Simulation summary

Calculations on alpha-alane (AlH3) with DFT-LDA yield a volume of 8 Å³ per atom. When AlH3 (Pnnm) is measured, the volume is 9.52 Å³/atom (293 K, diffraction). Calculations on ordered InSb0.8As0.2 (R3m) with PET-MAD-S 1.6 (machine-learned potential) yield a volume of 34 Å³ per atom. With rigid-ion Morse (force field), we obtain for GeO4Ti (Cmmm) a volume of 10 Å³ per atom. With GGA-PBE, we obtain for perovskite RbMnF3 (Pm-3m) (remark: not the ground state) a volume of 16 Å³ per atom. With MACE-MPA-0 (machine-learned potential), we obtain for CuZn2As2O8 (P-1) (+2.25% biaxial strain in the (010) plane) a volume of 13 Å³ per atom. Experiment gives unstrained CuZn2As2O8 (P-1) a volume of 12.06 Å³/atom (diffraction). With GGA-PBE, we obtain for rutile GeO2 (P42/mnm) a volume of 10 Å³ per atom. When it is measured, the volume is 9.21 Å³/atom (diffraction). Calculations on beta-Bi2Pd with DFT-LDA yield a volume of 23 Å³ per atom. When it is measured, the volume is 24.46 Å³/atom (diffraction). Calculations on SSb2Te2 (R3m) with PBE+D3(BJ) yield a volume of 28 Å³ per atom. With WC, we obtain for F6LaSc (P-3m1) a volume of 15 Å³ per atom. With MACE-MPA-0 (machine-learned potential), we obtain for MoO9W2 (Cmmm) (+1% biaxial strain in the (001) plane) a volume of 16 Å³ per atom. With GGA-PBEsol, we obtain for O8Ti3W (C2/m) (-1% biaxial strain in the (001) plane) (remark: doubtful) a volume of 11 Å³ per atom. With GGA-PBE, we obtain for O6V2Zn (C2) (+1.6% biaxial strain in the (001) plane) (remark: doubtful: this method may have relaxed the cell to another structure than the given one) a volume of 15 Å³ per atom.